Q: What does PBE+D3(BJ) give for Be2SbI [P3m1]?
A: The bulk modulus K is 28 GPa.

Q: What does EAM (force field) give for FePtNi2 [Pmm2]?
A: The bulk modulus K is 197 GPa.

In experiments on LiCrO2 (R-3m), the bulk modulus is 161 GPa (powder, 300 K, synchrotron X-ray diffraction in a diamond anvil cell with neon).
Q: What does DFT-LDA give for LiCrO2 [C2/m]?
A: The bulk modulus K is 147 GPa.

Q: What does PET-OMat-S (machine-learned potential) give for MnRuCo2Ge2 [P-3m1]?
A: The bulk modulus K is 183 GPa.

Measurements on Al (Fm-3m) find a bulk modulus of 70 GPa (typical value).
Q: What does DFT (PBEsol) give for Al [Fm-3m]?
A: The bulk modulus K is 83 GPa.

Task: estimate the DFT (PBE) result for ReMoO6 [P4/nmm].
Answer: bulk modulus K 169 GPa

Measurements on ZnS (F-43m) find a bulk modulus of 78 GPa (cubic, polycrystal, 293 K).
Task: estimate the DFT-LDA result for zinc blende ZnS [F-43m].
Answer: bulk modulus K 86 GPa

Experimentally, WO3 (P21/c) has a bulk modulus of 27 GPa.
Task: estimate the DFT (PBEsol) result for hexagonal WO3 [P6/mmm].
Answer: bulk modulus K 186 GPa

Q: What does PET-OMat-S (machine-learned potential) give for TaAlW5Mo [R3m]?
A: The bulk modulus K is 247 GPa.

Task: estimate the SevenNet-l3i5 (machine-learned potential) result for Hf3Co3Ge2Si [P-6].
Answer: bulk modulus K 165 GPa

In the lab, Ag (Fm-3m) shows a bulk modulus of 103 GPa (fcc, polycrystal).
Q: What does DFT (PBEsol) give for Ag [Fm-3m]?
A: The bulk modulus K is 119 GPa.

Q: What does DFT (PBE) give for ScGaN2 [P3m1]?
A: The bulk modulus K is 146 GPa.

Task: estimate the MACE-MPA-0 (machine-learned potential) result for InAlO3 [Cm].
Answer: bulk modulus K 89 GPa

Task: estimate the SevenNet-l3i5 (machine-learned potential) result for InGaAl2As2Sb2 [Cc].
Answer: bulk modulus K 53 GPa

Q: What does PET-MAD-S 1.6 (machine-learned potential) give for RbLaAl2Ge2 [Pmm2]?
A: The bulk modulus K is 53 GPa.

Q: What does SevenNet-0 (machine-learned potential) give for SrAgSH [P4/nmm] (remark: doubtful: it relaxed to a cell whose proportions differ from the given one's by over 8%)?
A: The bulk modulus K is 51 GPa.